Benchmark for C4H12N4O6 (C2/c)

Volume
- calculated, r2SCAN+rVV10: 8.28 Å³/atom
- measured: 8.91 Å³/atom (273 K, diffraction)